| Compound | Space group | Theory | V/N [Å³ per atom] | experimental value |
|---|---|---|---|---|
| Cr4K4Te7Se | P3m1 | r2SCAN+rVV10 | 28.4 | - |
| AuCd2BiS4 | Cmmm | r2SCAN | 21.2 | - |
| ZrSc3N | P21/m | r2SCAN | 19.3 | - |
| BaS2 | Cmce | HSEsol | 29.5 | BaS2 (C2/c): volume 29.04 Å³/atom (diffraction) |
| Pt3NiCoMo2 | Pmmn | r2SCAN | 14.0 | - |
| Al4As2Se3 | Imm2 | r2SCAN+rVV10 | 24.0 | - |
| W2In2O5 | P21/c | r2SCAN | 14.9 | - |
| CrInBr7 | P-1 | r2SCAN+U+rVV10 | 29.0 | - |
| Al3VLa2 | R-3m | r2SCAN | 22.5 | - |
| GaMo3O6 | P1 | r2SCAN | 12.0 | - |
| LaRuSiO5 | P-1 | HSE06 | 12.2 | - |
| WAsO4 | P1 | r2SCAN+rVV10 | 15.2 | - |